At the HSE06 hybrid DFT level, K3NaS2 (P-4m2) shows an E_f of -1.10 eV/atom. At the GGA-PBEsol level, In5GaAs2Bi4 (C2) shows an average volume per atom of 33.3 Å³ per atom. According to MS0, LiSbSe2 (No. 166) has an average volume per atom of 22.9 Å³ per atom. According to rVV10, SbN2F5 (No. 71) has an E_f of -1.67 eV/atom. At the GGA-PBEsol level, In2Ga5AlAs8 (No. 156) shows a bulk elastic modulus of 64 GPa. According to HSE06 hybrid DFT, Ni2CuSn (No. 123) has a computed bandgap of 0.00 eV. According to PET-OMAD-S (machine-learned potential), BeHgZnS3 (No. 44) has an average lattice thermal conductivity at 300 K of 4.066 W/(m·K) and a directionally averaged lattice thermal conductivity at 300 K without isotope scattering of 4.174 W/(m·K). At the r2SCAN-L level, Mg2Cd4SeTe5 (No. 156) shows a directional harmonic mean hole mass ⟨1/m_h*⟩⁻¹ of 0.314 m_0. According to GAM, Hf2Ru (No. 123) has an average volume per atom of 18.9 Å³ per atom. At the GGA-PBEsol level, Hf2PdAg (No. 225) shows an E_f of -0.28 eV/atom. According to r2SCAN meta-GGA, InAlPAs (P3m1) (+4.5% shear strain between [1-100] and [0001]) has a static dielectric constant ε_0 of 11.4. At the HSE06+D3(BJ) level, TaWS4 (No. 1) shows a computed bandgap of 0.00 eV. At the HSE06 hybrid DFT level, CaHf2Ir2 (No. 139) (with the lattice vectors of CaNb2Ir2) shows a computed bandgap of 0.00 eV. At the GGA-PBEsol level, Mg2AuGaSe4 (No. 121) (at p = 6 GPa) shows a lowest optical-branch frequency at the BZ center (negative for an imaginary mode) of -32.96 cm⁻¹. According to GW (G₀W₀@r2SCAN), baddeleyite-type NbNO (No. 14) has a computed bandgap of 2.31 eV. As measured, NbNO (P21/c) has a band gap of 2.1 eV (film). According to GGA-PBEsol, GaAlAs2 (No. 156) has a G_H of 40.02 GPa, an E_Hill of 101.0 GPa, a C11 of 130.0 GPa, a C12 of 47.57 GPa and a C13 of 32.90 GPa.